DFT (LDA) gives tetragonal Fe2Sr3O4I2 (space group #139) a density of states within about 0.4 eV of the Fermi level of 0.408 states/eV per atom, a spin polarisation near the Fermi level of -73.38 % and a largest spin moment on one atom of 2.875 μB.

DFT-HSE06 gives monoclinic ordered Cd0.8Hg0.2S0.6Te0.4 (space group #8) a calculated band gap of 1.01 eV.

DFT-r2SCAN gives monoclinic Nb4Cr (space group #12) a volume of 16.7 Å³ per atom.

GW (G₀W₀@r²SCAN) predicts that orthorhombic ordered Rb2MgSn0.5Si0.5 (space group #38) (lattice parameters set to Cs4Mg2SnSi values) has a calculated band gap of 0.39 eV.

DFT-r2SCAN predicts that orthorhombic ordered In0.4Ga0.6P (space group #44) (-0.8% biaxial strain parallel to (100)) has a volume of 22.1 Å³ per atom.

PET-OMat-S (machine-learned potential) predicts that WInO4 (space group P-3m1) (-2% biaxial strain in the (10-10) plane) has a volume of 18.9 Å³ per atom.

r²SCAN+rVV10 predicts that Sc6SeTe8 (space group P3m1) has a lattice constant a of 4.106 Å, a lattice constant c of 30.32 Å, a density of 5.139 g/cm³, a mean distance to the nearest neighbour of 2.849 Å, a shortest distance from Sc to its first shell of neighbours of 2.648 Å and a longest distance from Sc to its first shell of neighbours of 3.047 Å.

AM05 gives tetragonal Rh3Ta (space group #139) (remark: doubtful: it includes the strain energy of another functional's geometry) a formation energy of -0.55 eV per atom.

MGGAC predicts that monoclinic Sn4MgSr3Ba4 (space group #6) has an electron effective mass of 0.27 electron masses.

MACE-MPA-0 (machine-learned potential) gives rhombohedral InAg4 (space group #166) an elastic constant C44 of 15.02 GPa, a Poisson's ratio (Hill average) of 0.393, a longitudinal speed of sound in a polycrystal of 3.064 km/s, a transverse speed of sound in a polycrystal of 1.288 km/s and an elastic Debye temperature of 161.4 K.

DFT-PBEsol predicts that tetragonal NbGaBa2O6 (space group #123) (-1.6% uniaxial deformation along [100]) has a volume of 13.0 Å³ per atom.

DFT-PBEsol gives Ir4Mg3Si (space group I4/mmm) a lowest optical phonon at the zone centre (negative if imaginary) of 96.95 cm⁻¹.

revTPSS gives orthorhombic Cr2MoGe (space group #40) (pressure: 3 GPa) a density of states within about 0.2 eV of the Fermi level of 0.694 states/eV per atom.

DFT (LDA) predicts that UTi2 (space group Fd-3m) has a calculated band gap of 0.00 eV.

SG4 gives MgGaBSe2STe (space group P1) (remark: doubtful: it includes the strain energy of another functional's geometry) a formation energy of -0.49 eV per atom.

Experimentally, TiAu (Pm-3m) has a volume of 17.23 Å³/atom (diffraction). r²SCAN+rVV10 predicts that B2 TiAu (space group Pm-3m) has a volume of 17.1 Å³ per atom.

DFT-HSE06 gives orthorhombic AlO (space group #44) (-2% biaxial strain parallel to (010)) a calculated smallest direct gap of 3.161 eV, a hole mass (harmonic mean over directions) of 1.207 m_e, an energy relative to the unstrained cell of 10.14 meV/atom and a mean in-plane stress, positive in tension of -5.496 GPa.

DFT-r2SCAN gives ZrTa3Si3Ge (space group Pm) a formation energy of -0.46 eV per atom.

rVV10 gives rhombohedral CO2 (space group #167) a lowest optical phonon at the zone centre (negative if imaginary) of 30.08 cm⁻¹.

As measured, ScCu (Pm-3m) has a volume of 17.26 Å³/atom (diffraction). DFT-PBEsol predicts that B2 ScCu has a volume of 16.6 Å³ per atom.

DFT-r2SCAN gives AuCu2GaS4 (space group I-42m) a reflectance at 589 nm of 2.292 %, a refractive index at 589 nm of 1.131, an extinction coefficient at 589 nm of 0.298, a refractive index at 193 nm of 2.116 and an extinction coefficient at 193 nm of 1.451.

DFT-r2SCAN predicts that Co6Ga5Ge (space group Cmmm) (no spin) (remark: doubtful: it includes the strain energy of another functional's geometry) has an energy relative to the ferromagnetic start of 76.57 meV per Co atom.

mBEEF gives trigonal PbCoIrO6 (space group #163) (remark: doubtful: it includes the strain energy of another functional's geometry) a formation energy of -1.02 eV per atom.

LAK predicts that tetragonal BiIn3Te2 (space group #139) has a density of states within about 0.2 eV of the Fermi level of 0.395 states/eV per atom.

DFT-PBEsol gives cubic FeRbCl3 (space group #221) (-0.75% uniaxial deformation along [001]) (remark: doubtful: the average over energy may be far from the value at the Fermi level itself, and can even change the other way) a density of states within about 0.4 eV of the Fermi level of 0.833 states/eV per atom.

DFT-HSE06 gives tetragonal ZnPb2Ge2O7 (space group #113) (lattice parameters set to Ca2ZnGe2O7 values) a calculated smallest direct gap of 3.219 eV.

DFT (LDA) gives tetragonal NiMnSi4 (space group #123) (remark: doubtful: it includes the strain energy of another functional's geometry) a formation energy of -0.36 eV per atom.

DFT-PBEsol predicts that a two-dimensional crystal of ordered Hf0.25Zr0.25Ti0.5Se2 (+1% in-plane uniaxial strain perpendicular to the shortest lattice vector) has a work function of 5.33 eV.

optB88-vdW predicts that trigonal ordered Zr1.5Ti0.5CSn (space group #156) has a formation energy of -0.83 eV per atom.

DFT-r2SCAN gives tetragonal Al5Ni4Ru (space group #123) (+1.5% uniaxial deformation along [001]) a volume of 12.1 Å³ per atom.

DFT-PBEsol gives Hg4CdS3Se2 (space group R3m) a density of states within about 0.2 eV of the Fermi level of 0.360 states/eV per atom.

mBEEF gives Ti3V2Hf3 (space group Immm) (at 8 GPa) a calculated band gap of 0.00 eV.